Computed values

* C8H6S2 in P2_1/c, +2.4% shear strain between [001] and [010]: rVV10 calculated minimum direct band gap 2.474 eV
* Y6WO12 in R-3: hybrid DFT (HSE06) calculated minimum direct band gap 4.559 eV
* InGaAl4Sb4P2 in Cm: mTASK calculated minimum direct band gap 0.951 eV
* Y2ZnHfO6 in C2/m: DFT (PBEsol) calculated minimum direct band gap 3.975 eV
* Mg3HgS3Se in Amm2, on the lattice of Cd3HgS3Se: HSE12s calculated minimum direct band gap 2.407 eV, harmonic average of the effective mass of holes over crystal directions 0.542 mₑ
* ZnMg4SeTe4 in Imm2: hybrid DFT (HSE06) calculated minimum direct band gap 2.689 eV
* ZrHf3Se8 in R-3m: r2SCAN+rVV10 calculated minimum direct band gap 0.640 eV
* Rb2PbSb2 in Ibam: DD-RSH-CAM calculated minimum direct band gap 1.026 eV
* SrTa4O11 in P6_322: hybrid DFT (HSE06) calculated minimum direct band gap 5.197 eV
* Ca2BiInS5 in Cmc21, at 6 GPa: DFT (r2SCAN) calculated minimum direct band gap 2.237 eV
* HgZn2SeTe2 in P3m1, on the lattice of PbZn2SeTe2: LC-ωPBE calculated minimum direct band gap 4.144 eV
* CH7P7O4 in Pc: HSE06+D3(BJ) calculated minimum direct band gap 2.386 eV
* chalcopyrite MgSiN2, -2.4% biaxial strain in the (001) plane: HSE06@PBE calculated minimum direct band gap 5.097 eV; vs experimental value: MgSiN2 (Pna21): smallest direct gap = 6.35 eV (film, optical transmittance)
* Sn2PtSe6 in C2/m, +2% biaxial strain in the (001) plane: HSEsol calculated minimum direct band gap 1.386 eV
* Cs2GeF6 in Fm-3m: evGW@r2SCAN calculated minimum direct band gap 12.09 eV
* CS2 in Pa-3: HSE06+D3 calculated minimum direct band gap 4.497 eV, harmonic average of the effective mass of holes over crystal directions 2.256 mₑ, shear modulus (VRH average) 1.61 GPa, isotropic Young's modulus in the Voigt–Reuss–Hill (VRH) scheme 4.14 GPa, single-crystal elastic constant C11 4.76 GPa, single-crystal elastic constant C12 2.51 GPa
* Sb4As2TeS3 in Cm: r2SCAN+D3(BJ) calculated minimum direct band gap 0.357 eV
* C5H10N2S2 in C2/c: rVV10 calculated minimum direct band gap 3.143 eV
* C7H5As in Pc: evGW0@r2SCAN calculated minimum direct band gap 5.319 eV
* Ge2SeTe, ultrathin sheet, -1.5% uniaxial strain along a shortest lattice vector: evGW0@r2SCAN calculated minimum direct band gap 1.106 eV
* LiAlPb2O6 in R3: DFT (PBEsol) calculated minimum direct band gap 1.009 eV
* C18H4Cl4As4S4 in P-1, -3% uniaxial strain along [001]: r2SCAN+D4 calculated minimum direct band gap 0.899 eV
* ZnSb2SeSCl2 in Cm, on the lattice of HgSb2SeSCl2: r2SCANh calculated minimum direct band gap 1.433 eV, median energy of optical transitions 3.946 eV
* WMoO6, ultrathin sheet, +1.6% biaxial strain in its plane: hybrid DFT (HSE06) calculated minimum direct band gap 4.088 eV, harmonic average of the effective mass of holes over crystal directions 1.148 mₑ, E_strained − E_unstrained 4.651 meV/atom, mean in-plane 2D stress (positive = tensile) 2.879 N/m